Computed values

r2SCAN+rVV10 predicts that tetragonal Hf2TiO6 (P42/mnm) has a net moment of 0.00 μB/atom.

r2SCAN+rVV10 predicts that monoclinic Ta7S12 (C2/m) (remark: the magnetic order is undecided) has a net moment of 0.03 μB/atom.

HSEsol predicts that Ba4Nb2O9 (P321) has a net moment of 0.00 μB/atom.

r2SCAN gives tetragonal Li2BaBi2 (I4/mmm) a net moment of 0.00 μB/atom.

r2SCAN predicts that ScCr6Ge6 (Amm2) has a net moment of 0.00 μB/atom.

r2SCAN predicts that Y2Ni7 (R-3m) (remark: the magnetic order is undecided) has a net moment of 0.19 μB/atom. Experimentally, it has a saturation moment per atom of 0.06244 μB (3-layer polytype, polycrystal, 5 K, magnetisation to 9 T).

r2SCAN gives orthorhombic Mg11Rh4In9 (Cmmm) a net moment of 0.00 μB/atom.

PBEsol predicts that monoclinic Bi11NiF36 (C2) has a net moment of 0.00 μB/atom.

r2SCAN+U gives tetragonal Mg24CdZn4Ni3O32 (I4/mmm) (remark: the magnetic order is undecided) a net moment of 0.03 μB/atom.

r2SCAN gives hexagonal Co2Si (P-62m) a net moment of 0.68 μB/atom.

r2SCAN gives trigonal FeVTe2 (P-3m1) a net moment of 0.00 μB/atom.

HSEsol predicts that cubic CdPo (F-43m) has a net moment of 0.00 μB/atom.